Computed values

Task: estimate the DFT-r2SCAN result for Ag substituting for Mg (next to 1 Bi, 1 In and 10 Mg) in Mg14InBi in P-6m2 (1 in 42).
Answer: lattice constant a 6.396 Å, lattice constant c 10.25 Å, mean distance from the doped site to its 12 nearest neighbours 3.144 Å and change in volume per atom -0.831 %

Task: estimate the DFT-r2SCAN result for Ti₅Ta₃C₄ in Cm, no. 8.
Answer: lattice constant a 10.54 Å, lattice constant b 6.127 Å and lattice constant c 6.096 Å

Q: What does DFT-r2SCAN give for Bi substituting for Se (site 3 of 5) in Cd7ZnSe5Te3 in P3m1 (1 in 15)?
A: The lattice constant a is 4.411 Å, the lattice constant c is 29.18 Å, the mean distance from the doped site to its 4 nearest neighbours is 2.832 Å and the change in volume per atom is 1.086 %.

Q: What does DFT-r2SCAN give for a substitutional Hg impurity at the In site (Hg_In) in fluorite-type PtIn₂ (substitution level 1/16)?
A: The lattice constant a is 6.406 Å, the mean distance from the doped site to its 4 nearest neighbours is 2.824 Å and the change in volume per atom is 0.102 %.

Task: estimate the r²SCAN+D3(BJ) result for a substitutional Sb impurity at the Te site (Sb_Te) in Mg₂TeCl₂ in R3̄m, no. 166 (substitution level 1/7).
Answer: lattice constant a 3.881 Å, lattice constant c 27.48 Å, mean distance from the doped site to its 6 nearest neighbours 2.850 Å and change in volume per atom -0.453 %

In experiments on MgGeN2 (Pna21), a = 5.502, b = 6.625, c = 5.184 Å (293 K, powder XRD, on the paper's own axes).
Q: What does DFT-r2SCAN give for orthorhombic MgGeN2 in Pna21?
A: The lattice constant a is 5.497 Å, the lattice constant b is 6.606 Å and the lattice constant c is 5.171 Å.

Task: estimate the DFT-r2SCAN result for a substitutional In impurity at the Mo site (In_Mo) (site 2 of 2) in Mo₂Si₅C₇ in R3m, no. 160 (x_In = 12.5%).
Answer: lattice constant a 3.106 Å, lattice constant c 55.93 Å, mean distance from the doped site to its 4 nearest neighbours 2.199 Å and change in volume per atom 0.944 %

Q: What does DFT-r2SCAN give for a substitutional Mn impurity at the Fe site (Mn_Fe) in V₂MoFe in Fm3̄m, no. 225 (substitution level 1/8)?
A: The lattice constant a is 5.905 Å, the mean distance from the doped site to its 8 nearest neighbours is 2.549 Å and the change in volume per atom is 0.105 %.

Task: estimate the DFT-r2SCAN result for Ti substituting for Al (site 2 of 2) in D022 VAl3 in I4/mmm (1 in 27).
Answer: lattice constant a 3.761 Å, lattice constant c 8.233 Å, mean distance from the doped site to its 12 nearest neighbours 2.739 Å and change in volume per atom 0.799 %

Task: estimate the DFT-r2SCAN result for MnRh4NiGa2 in P4/mmm.
Answer: lattice constant a 4.227 Å and lattice constant c 5.974 Å

Q: What does DFT-r2SCAN give for Ga₂B₃N₅ in Cm, no. 8?
A: The lattice constant a is 9.196 Å, the lattice constant b is 2.779 Å and the lattice constant c is 6.956 Å.

Task: estimate the DFT-r2SCAN result for a substitutional Al impurity at the Zn site (Al_Zn) (site 3 of 5) in Hg₂Zn₅Te₇ in Cm, no. 8 (x_Al = 10%).
Answer: lattice constant a 14.72 Å, lattice constant b 4.413 Å, lattice constant c 13.36 Å, mean distance from the doped site to its 4 nearest neighbours 2.668 Å and change in volume per atom 1.510 %